Computed values

Compound	Symmetry	Case	lab value	Method	Remark	Result
(010)-oriented Ga₄AlP₃Sb₂ surface	Cm	film 8.1 angstroms in thickness	-	HSEsol+SOC	-	valence band maximum below the vacuum level 5.4 eV
(100)-oriented Ba₂Cu₂Cd₂S₅ surface	C2/m	film 19.9 angstroms in thickness	bulk Ba2Cu2Cd2S5 (C2/m): band gap = 2.21 eV (UV-vis diffuse reflectance)	HSE06	-	theoretical minimum direct band gap 2.208 eV
Ca₂BN₂F	Pnma	-	-	HSE06	-	E_form -1.9 eV per atom
ZrCoGa2	Cmcm	-	-	r2SCAN	-	length of lattice vector a 4.015 Å; cell length b 9.486 Å; lattice parameter c 6.379 Å
SrMgGe3	Cmcm	-	-	PBEsol	without LO-TO splitting	ω_max(Γ) 253 cm-1
(010)-oriented CsZnAs surface	C2/m	film 6.3 angstroms in thickness	-	r2SCAN	-	surface energy γ 0.4 J m-2
Mo₆Cr₇	R3̄m	-	-	HSE06	doubtful: it includes the strain energy of another functional's geometry	E_form 0.8 eV per atom
MoSn2	I4/mcm	neutral H interstitial, 24-atom cell	-	LAK	-	average DOS within approximately ±0.4 eV of the Fermi level 0.372 states/eV per atom
Ti₂WSi₂	-	(101) thin film, thickness ≈ 11 Å, indices referred to the ordered cell, Hf substituted for the outermost Ti	-	PBEsol	-	theoretical bandgap 0.0 eV
(110)-oriented B1 ZnO surface	-	film 9.1 angstroms in thickness	ZnO (P63mc): ionisation energy = 7.82 eV (photoemission threshold)	LAK	-	valence band maximum below the vacuum level 5.4 eV
Ga7N2P5	I-4m2	-	-	PBEsol	-	C13 74.50 GPa; C33 147.8 GPa; C44 73.02 GPa; polycrystalline Poisson's ratio ν (Hill average) 0.258; calculated Vickers hardness (empirical relation) 8.917 GPa
Ti₈Ir₂Ga	C2/m	-	-	r²SCAN-L	doubtful: it includes the strain energy of another functional's geometry	E_form -0.5 eV per atom
Ba₂LuWO₆	Fm3̄m	-	-	HSE06	doubtful: it includes the strain energy of another functional's geometry	E_form -2.9 eV per atom
Mo2VSnS8	Imm2	-	-	r²SCAN+D3(BJ)	-	theoretical density 4.517 g/cc; nearest-neighbor distance averaged over all atoms 2.418 Å; length of lattice vector a 3.270 Å; cell length b 24.34 Å; lattice parameter c 5.708 Å; mean separation ⟨d⟩ between molybdenum and its 6 closest neighbors 2.428 Å
TiNbMo4Ru2	R-3m	(11-20) surface, 8.8 Å film	-	HISS	-	WF 4.6 eV
Sc₄CoCu₃	P4/mmm	point defect Zn_Cu (site 1 of 2), 1 out of 12	-	r²SCAN+rVV10	-	average DOS within approximately ±0.4 eV of the Fermi level 0.644 states/eV per atom; spin polarization near the Fermi level 2.74 %; largest atomic spin magnetic moment 1.295 Bohr magnetons
(001)-oriented ZnVO₃ surface	P1̄	film 19.9 angstroms in thickness	-	r²SCAN+rVV10	-	valence band maximum below the vacuum level 5.1 eV
YNi₂Al₃	P6/mmm	neutral point defect V_Y (18-fold site), 36-atom host supercell, chemical potentials taken from the elemental phases	-	HSE06	doubtful: it includes the strain energy of another functional's geometry	formation energy 4.3 eV
Ruddlesden-Popper Sr₂TiO₄	I4/mmm	point defect Gd_Ti, 1 out of 5	-	HSE06	doubtful: it includes the strain energy of another functional's geometry	substitutional energy 4.5 eV
A15 Nb₃Pt	Pm3̄n	point defect Cr_Nb, 1 out of 24	-	LDA	-	average DOS within approximately ±0.4 eV of the Fermi level 1.102 states/eV per atom; spin polarization near the Fermi level 1.45 %; total magnetization of the cell 2.457 Bohr magnetons; largest atomic spin magnetic moment 1.835 Bohr magnetons
(110)-oriented HfZr₄C₅ surface	I4/mmm	film 9.3 angstroms in thickness	-	r2SCAN	-	theoretical bandgap 0.0 eV
Pb₄Sn₂STe₅	P3m1	point defect I_Te (site 3 of 5), 1 out of 20	-	PBEsol	doubtful	substitutional energy -0.2 eV
(100)-oriented Ti₄MoC₄ surface	I4/m	film 13.5 angstroms in thickness	-	HSE06	-	theoretical bandgap 0.0 eV
Hf₄NbMoC₄N₂	C2	-	-	optB88-vdW	-	average DOS within approximately ±0.4 eV of the Fermi level 0.365 states/eV per atom
RuIr2Co	I-4m2	Mn substituting for Ir (site 1 of 2), 1 in 16	-	PBEsol	doubtful	substitutional energy -0.1 eV
(100)-oriented PtNiGa surface	C2/m	film 12.0 angstroms in thickness	-	MACE-MPA-0 (machine-learned potential)	-	surface energy γ 1.5 J m-2
LuAgSn	P31m	point defect Sb_Sn (next to 3 Ag and 6 Lu), 1 out of 9	-	PET-MAD-S 1.6 (machine-learned potential)	-	substitutional energy -0.4 eV
(010)-oriented Hf₃TaNb₂C₆ surface	C2/m	film 9.6 angstroms in thickness	-	HSE12s	doubtful: it includes the strain energy of another functional's geometry	surface energy γ 3.7 J m-2
HBiSe₂O₆	-	neutral point defect V_Se (site 1 of 2) in a sheet, 30-atom host supercell	-	PBEsol	doubtful	E_vac − E_CBM 4.6 eV
Mg₂PdSn₂	-	(101) thin film, thickness ≈ 9 Å, indices referred to the ordered cell, In substituted for the outermost Mg	-	optB88-vdW	-	WF 4.3 eV
(100)-oriented AuAg₂In surface	I4̄m2	film 4.2 angstroms in thickness	-	MS1	-	WF 4.3 eV
Ca4Cu2S3O3	C2	-	-	r2SCAN	-	theoretical bandgap 0.3 eV